First-principles data

GGA-PBEsol predicts that CsCl-type nickel monoaluminide has a density of states within about 0.2 eV of the Fermi level of 0.413 states/eV per atom, a mean Fermi velocity of 7.026 10⁵ m/s, a shear modulus (Hill average) of 77.89 GPa, a Young's modulus (Hill average) of 203.3 GPa, an elastic constant C11 of 223.1 GPa and an elastic constant C12 of 149.4 GPa. As measured, NiAl (Pm-3m) has a shear modulus of 71.5 GPa (polycrystal, 295 K), a Young's modulus of 183.1 GPa (ultrasonic pulse-echo), a C11 of 199 GPa and a C12 of 143 GPa (B2, single crystal, 298 K). GGA-PBE predicts that orthorhombic La3Co4Ge4 (lanthanum cobalt germanide) in #71 has a largest spin moment on one atom of 0.000 μB. GGA-PBEsol predicts that FeCo9 in P-6m2 (+4.5% uniaxial strain along [1-100], other dimensions held) has a magnetic moment of 1.73 μB/atom. GGA-PBEsol predicts that cubic CsRbTeI6 in #216 (+3% uniaxial deformation along [001]) has a volume of 43.5 Å³/atom. GGA-PBE gives orthorhombic Sm-La-Co compound SmLa2Co11 in #71 a volume of 16.2 Å³/atom. WC gives BaSrFeBiO6 in F-43m a magnetic moment of 0.29 μB/atom. GGA-PBE predicts that cubic LaN (lanthanum mononitride) in #225 (fixed TmN cell) has a bulk modulus of 295 GPa. Measurements on LaN (rocksalt (B1), Fm-3m) find a bulk modulus of 135 GPa (powder, 300 K, high-pressure XRD). GGA-PBE predicts that Ti2ZrTa2Si5 in R3m has a volume of 17.3 Å³/atom. r²SCAN gives orthorhombic HfZr3O8 (hafnium zirconium oxide) in #47 a volume of 12.8 Å³/atom. GGA-PBEsol gives C14 YOs2 a formation energy of -0.28 eV/atom. In experiments on it, the formation enthalpy is -74.4 kJ/mol (powder, direct synthesis calorimetry at 1473 K). PBE0@PBE gives Li2PdO2 in Immm (remark: doubtful: the k-points may have missed a band edge, or a crossing of bands) a computed band gap of 3.91 eV. r²SCAN predicts that trigonal In4Ga2AsSb5 in #156 has a formation energy of -0.23 eV/atom. SevenNet-l3i5+D3(BJ) (machine-learned potential) gives monoclinic ScInN2 (scandium indium nitride) in #12 (-0.8% uniaxial deformation along [001]) an energy relative to the unstrained cell of 0.570 meV/atom and a uniaxial stress, positive in tension of -1.901 GPa. GGA-PBE gives orthorhombic Mg-Cu compound MgCu3 in #65 (fixed MgAg3 cell) a mean distance to the nearest neighbour of 2.896 Å and a mean distance from the Cu site to its 12 nearest neighbours of 2.961 Å. DFT-LDA gives AlInPAs in R3m an electron effective mass of 0.09 m_e. MACE-MPA-0 (machine-learned potential) predicts that orthorhombic BaAg2ZrTe4 (barium silver zirconium telluride) in #35 (at p = 1 GPa) has a volume of 34.2 Å³/atom.